DFT results

- IrAl3 [P-3m1, trigonal]: PET-OMat-S (machine-learned potential) V/N 15.6 Å3/atom
- VSi2 [Fddd, orthorhombic]: HSE06 V/N 12.4 Å3/atom; vs experiment: VSi2 (P6422): volume 12.82 Å³/atom (diffraction)
- Z phase (TaCrN), (100) biaxial strain, ε = +0.5%: rev-vdW-DF2 V/N 11.1 Å3/atom
- Ti4SiC3 [Pm-3m]: PET-MAD-S 1.6 (machine-learned potential) V/N 11.7 Å3/atom
- YAgCuIn [F-43m, cubic]: SCAN V/N 19.2 Å3/atom
- SrC2 [C2/m]: r2SCAN-L V/N 19.1 Å3/atom; vs experiment: SrC2 (I4/mmm): volume 19.09 Å³/atom (diffraction)
- Nb2SbAu9 [P-3m1, trigonal]: PBEsol V/N 17.9 Å3/atom
- FeCl4 [Cmmm, orthorhombic]: r2SCAN+rVV10 V/N 22.5 Å3/atom